DFT results

[HSE06@PBE] PbO, 2D slab: CBM depth below vacuum = 1.89 eV
[PBE+D3(BJ)] monoclinic W4SeS7 (Cm), -0.8% biaxial strain in the (100) plane: calculated lowest direct bandgap = 1.391 eV
[MACE-MPA-0 (machine-learned potential)] trigonal TiCrS2 (P-3m1): volume = 15.3 A^3/atom
[PBEsol] monoclinic Ag3Cu3Sn2 (Pm), -3% biaxial strain in the (001) plane: longest center-to-vertex distance in the Sn coordination polyhedron = 3.070 Å, strain along the (001) plane normal = 4.645 %
[GFN1-xTB (tight binding)] MoSe2, sheet, +1% uniaxial strain along a shortest lattice vector, other dimensions held (remark: without LO-TO splitting): maximum zone-center phonon frequency (no LO-TO splitting) = 300 cm^-1
[PBEsol] orthorhombic Sc2SiO5 (Cmc21) (remark: doubtful): hole effective mass (harmonic mean over directions) = 3.266 m_e
[rev-vdW-DF2] GeVCSn (R3m), at 2 GPa: volume change = -2.983 %
[PBE] Ni5AgIn6 (Pmmm), +1.5% shear strain between [100] and [010]: calculated bandgap energy = 0.00 eV
[PBEsol] Pd4GeSi3 (Pm), +3.6% biaxial strain in the (001) plane, other dimensions held: ⟨dNN⟩ = 2.478 Å, minimum first-shell coordination distance d_min of Ge = 2.542 Å, longest center-to-vertex distance in the Ge coordination polyhedron = 2.961 Å
[r2SCAN] tetragonal Ba2SnZrO6 (P4/mmm): lowest zone-center optical phonon frequency (negative if imaginary) = 89.57 cm^-1
[GW (G0W0 from PBE)] 1T-HfSe2 (P-3m1), +1.6% biaxial strain in the (0001) plane, other dimensions held: calculated lowest direct bandgap = 2.197 eV [experiment: unstrained HfSe2 (1T, P-3m1): smallest direct gap 2.02 eV (reflectivity)]
[LDA] rhombohedral MgBi2TiO6 (R3), +1.6% biaxial strain in the (0001) plane (remark: doubtful): hole effective mass (harmonic mean over directions) = 1.316 m_e
[LDA] tetragonal NbMoO5 (I4mm) (remark: doubtful: it includes the strain energy of another functional's geometry): enthalpy of formation = -2.47 eV/atom
[PET-OMAD-S+D3(BJ) (machine-learned potential)] tetragonal RbMg2AsSe (I-4m2): volume = 30.7 A^3/atom
[PBE] trigonal Cd2MgS2Se (P3m1): compression modulus = 51 GPa
[PBEsol] Sc8AlInN10 (P4/m): calculated lowest direct bandgap = 0.548 eV
[PBE+D3(BJ)] zinc-blende SiC, -1.5% uniaxial strain along [001]: hole effective mass (harmonic mean over directions) = 0.494 m_e, elastic strain energy = 2.510 meV atom⁻¹, uniaxial stress (+ tensile, − compressive) = -4.687 GPa [experiment: unstrained SiC (3C, F-43m): hole mass 0.45 m_e]
[PBE] tetragonal TiVO4 (I-4m2): enthalpy of formation = -2.68 eV/atom
[EAM (force field)] Ni5Pd (P-3m1): compression modulus = 149 GPa
[PBE+D3(BJ)] BiIn2SbTe6 (R3m), +1% biaxial strain in the (001) plane: volume = 31.6 A^3/atom
[PBE] tetragonal Si2CGe (P-4m2), +2% uniaxial strain along [110] (remark: doubtful): electronic DOS in a window of about ±0.2 eV centered on the Fermi energy = 0.061 states/eV per atom
[PBE] monoclinic In (C2/m): mean In-site bond distance (CN = 6) = 3.276 Å
[PBEsol] LiBiS2 (P3m1), at 6 GPa: volume = 23.3 A^3/atom
[PBE+D3(BJ)] hexagonal NbSe2 (P63/mmc) (remark: without LO-TO splitting): maximum zone-center phonon frequency (no LO-TO splitting) = 312 cm^-1
[PBE] rhombohedral Sc4InN5 (R-3m), +1.6% biaxial strain in the (0001) plane: calculated bandgap energy = 0.53 eV
[vdW-DF2] O3-NaCoO2: volume = 10.2 A^3/atom
[MACE-MPA-0 (machine-learned potential)] cubic ScSn3Ge4 (Pm-3m): enthalpy of formation = 0.04 eV/atom
[PBEsol] half-Heusler GdNiBi: volume = 22.1 A^3/atom
[r2SCAN] sphalerite ZnTe: volume = 28.3 A^3/atom [experiment: volume 28.08 Å³/atom (diffraction)]
[PBE] B20 RuSi, +1.5% biaxial strain in the (110) plane: elastic strain energy = 7.207 meV atom⁻¹, average in-plane stress (σxx + σyy)/2 (tensile > 0) = 5.693 GPa
[TPSS] tetragonal MgIn2Si2 (P4mm) (remark: doubtful: it includes the strain energy of another functional's geometry): enthalpy of formation = 0.36 eV/atom
[PET-OMAD-S (machine-learned potential)] monoclinic GeSi7C8 (Pm): lowest zone-center optical phonon frequency (negative if imaginary) = 153.3 cm^-1